formula  space group  case  theory  remark  result  measured
ZrNiGe  Pnma, No. 62  using the TiNiGe cell parameters  r2SCAN  -  D(E) averaged from about 0.4 eV below to about 0.4 eV above EF 0.380 states/eV per atom  -
Fe6Al3VSi2  Cmmm, No. 65  +0.8% uniaxial deformation along [001]  PBEsol  -  D(E) averaged from about 0.4 eV below to about 0.4 eV above EF 0.748 states/eV per atom; strain energy 0.632 meV atom⁻¹; uniaxial stress (+ tensile, − compressive) 2.328 GPa  -
ordered Ga0.25In0.75As  P2/m, No. 10  -  r2SCAN+rVV10  -  D(E) averaged from about 0.4 eV below to about 0.4 eV above EF 0.375 states/eV per atom  -
Pb3Sn2HgTe6  C2/m, No. 12  -  SG4  -  D(E) averaged from about 0.4 eV below to about 0.4 eV above EF 0.270 states/eV per atom  -
LaZnAl  Imm2, No. 44  -  PBEsol  -  D(E) averaged from about 0.4 eV below to about 0.4 eV above EF 0.609 states/eV per atom; direction-averaged Drude plasma frequency 2.437 eV; direction-averaged resistivity scaling figure of merit (ρ0λ) 31.11 10⁻¹⁶ Ω m²  -
Cd7STe6  R-3m  -  PBEsol  doubtful  D(E) averaged from about 0.4 eV below to about 0.4 eV above EF 0.384 states/eV per atom  -
Pt3CdAg  P2/m, No. 10  -  optB88-vdW  -  D(E) averaged from about 0.4 eV below to about 0.4 eV above EF 0.627 states/eV per atom; enthalpy of mixing ΔH_mix from the R-3m end members Pt3Ag2 and Pt3Cd2 -36.67 meV atom⁻¹  -
CrAl5  P6322, No. 182  using the MoAl5 cell parameters  PBEsol  -  D(E) averaged from about 0.4 eV below to about 0.4 eV above EF 0.331 states/eV per atom  -
HfGaSb  P4/nmm  -  r2SCAN+SOC  -  D(E) averaged from about 0.4 eV below to about 0.4 eV above EF 0.642 states/eV per atom  -
L10 CoPt  P4/mmm, No. 123  -  PBEsol+SOC  -  D(E) averaged from about 0.4 eV below to about 0.4 eV above EF 1.230 states/eV per atom; largest atomic spin magnetic moment 1.835 μ_B; largest magnitude of the atomic orbital moment μL 0.097 μ_B  ordered moment = 1.7 μB (for Co, on a powder)
Ni5AuSn6  R-3, No. 148  -  r2SCAN  -  D(E) averaged from about 0.4 eV below to about 0.4 eV above EF 0.455 states/eV per atom; ω_max(Γ) of the simulation cell 253.3 cm^-1; enthalpy of mixing ΔH_mix from the P63/mmc end members AuSn and NiSn 0.679 meV atom⁻¹  -
Y3HfAl8  P3m1, No. 156  using the Sc3HfAl8 cell parameters  HSE06  -  D(E) averaged from about 0.4 eV below to about 0.4 eV above EF 0.378 states/eV per atom  -
Zr8Co2FeNi  P422, No. 89  -  r2SCAN  -  D(E) averaged from about 0.4 eV below to about 0.4 eV above EF 1.050 states/eV per atom  -
HfTa4NbC6  P3m1, No. 156  -  optB88-vdW  -  D(E) averaged from about 0.4 eV below to about 0.4 eV above EF 0.305 states/eV per atom  -
HfZr2Pt3Zn3  Amm2, No. 38  -  r2SCAN  -  D(E) averaged from about 0.4 eV below to about 0.4 eV above EF 0.585 states/eV per atom; ω_max(Γ) of the simulation cell 208.9 cm^-1; enthalpy of mixing ΔH_mix from the P-62m end members ZrPtZn and HfPtZn -0.066 meV atom⁻¹  -
Lu2ZnIn  I4/mmm  -  optB88-vdW  -  D(E) averaged from about 0.4 eV below to about 0.4 eV above EF 0.637 states/eV per atom  -
Co5Ge  P2/m  -  PBEsol  doubtful: it relaxed to a cell whose proportions differ from the given one's by over 8%  D(E) averaged from about 0.4 eV below to about 0.4 eV above EF 1.258 states/eV per atom; DOS spin polarization near EF -41.71 %; largest atomic spin magnetic moment 1.405 μ_B  -
BaMg2InGa  Fmm2, No. 42  -  HISS  -  D(E) averaged from about 0.4 eV below to about 0.4 eV above EF 0.452 states/eV per atom  -
Sc3Ir2Tl  P4/mmm, No. 123  -  HSE06  -  D(E) averaged from about 0.4 eV below to about 0.4 eV above EF 0.284 states/eV per atom; ω_max(Γ) of the simulation cell 339.0 cm^-1  -
Pd2PtIn3  P-3m1, No. 164  -  LDA  -  D(E) averaged from about 0.4 eV below to about 0.4 eV above EF 0.350 states/eV per atom; enthalpy of mixing ΔH_mix from the Pm-3m end members PdIn and PtIn -12.75 meV atom⁻¹  -
CoRhO4  P2/m, No. 10  -  r2SCAN+D3(BJ)  -  D(E) averaged from about 0.4 eV below to about 0.4 eV above EF 0.651 states/eV per atom; DOS spin polarization near EF -45.85 %; ω_max(Γ) of the simulation cell 595.0 cm^-1; largest atomic spin magnetic moment 0.565 μ_B  -
Hf2ZrSnSe2S6  Cm, No. 8  -  rVV10  -  D(E) averaged from about 0.4 eV below to about 0.4 eV above EF 0.204 states/eV per atom; polycrystalline shear modulus in the Voigt-Reuss-Hill approximation 19.60 GPa; Young's modulus (Voigt–Reuss–Hill average) 49.78 GPa; ω_max(Γ) of the simulation cell 306.9 cm^-1; enthalpy of mixing ΔH_mix from the C2/m end members Hf2ZrSnSe8 and Hf2ZrSnS8 2.278 meV atom⁻¹; Poisson's ratio (Voigt–Reuss–Hill average) 0.270  -
ReSn4  I4/mmm, No. 139  -  r2SCAN  -  D(E) averaged from about 0.4 eV below to about 0.4 eV above EF 0.425 states/eV per atom; polycrystalline shear modulus in the Voigt-Reuss-Hill approximation 44.11 GPa; Young's modulus (Voigt–Reuss–Hill average) 112.0 GPa; ω_max(Γ) of the simulation cell 192.5 cm^-1; Poisson's ratio (Voigt–Reuss–Hill average) 0.270; longitudinal acoustic velocity (polycrystalline average) 3.990 km s⁻¹  -
ScZn2  Cmmm, No. 65  -  HSEsol  -  D(E) averaged from about 0.4 eV below to about 0.4 eV above EF 0.488 states/eV per atom  -
TaNb3W2Mo2  I4mm  -  HSE06  -  D(E) averaged from about 0.4 eV below to about 0.4 eV above EF 0.610 states/eV per atom; polycrystalline shear modulus in the Voigt-Reuss-Hill approximation 66.58 GPa; Young's modulus (Voigt–Reuss–Hill average) 183.3 GPa; ω_max(Γ) of the simulation cell 267.2 cm^-1; enthalpy of mixing ΔH_mix from the P4/mmm end members Ta2WMo and Nb2WMo -0.806 meV atom⁻¹; Poisson's ratio (Voigt–Reuss–Hill average) 0.376  -
Nb3MoS8  R3m, No. 160  biaxially strained by +3% in the (0001) plane, cell otherwise fixed  optB88-vdW  -  D(E) averaged from about 0.4 eV below to about 0.4 eV above EF 0.722 states/eV per atom  -
CoNi5  P2/m  -  AM05  -  D(E) averaged from about 0.4 eV below to about 0.4 eV above EF 1.385 states/eV per atom; DOS spin polarization near EF -69.70 %; largest atomic spin magnetic moment 1.690 μ_B  -
Ba5Ga  P4/mmm, No. 123  -  HSE06  -  D(E) averaged from about 0.4 eV below to about 0.4 eV above EF 1.173 states/eV per atom  -
AlB2-type YB2  -  -  TM  -  D(E) averaged from about 0.4 eV below to about 0.4 eV above EF 0.330 states/eV per atom  -
ordered Ca2Mg0.5Cd0.5Pd2  C2/m, No. 12  -  PBEsol  -  D(E) averaged from about 0.4 eV below to about 0.4 eV above EF 0.427 states/eV per atom; ω_max(Γ) of the simulation cell 293.3 cm^-1; enthalpy of mixing ΔH_mix from the Immm end members Ca2MgPd2 and Ca2CdPd2 0.103 meV atom⁻¹  -
Nb6As5P  P-62m  on the lattice of Mo6As5P  r2SCAN  -  D(E) averaged from about 0.4 eV below to about 0.4 eV above EF 0.262 states/eV per atom  -
Cd2SnS3  Immm, No. 71  -  LDA  -  D(E) averaged from about 0.4 eV below to about 0.4 eV above EF 0.134 states/eV per atom  -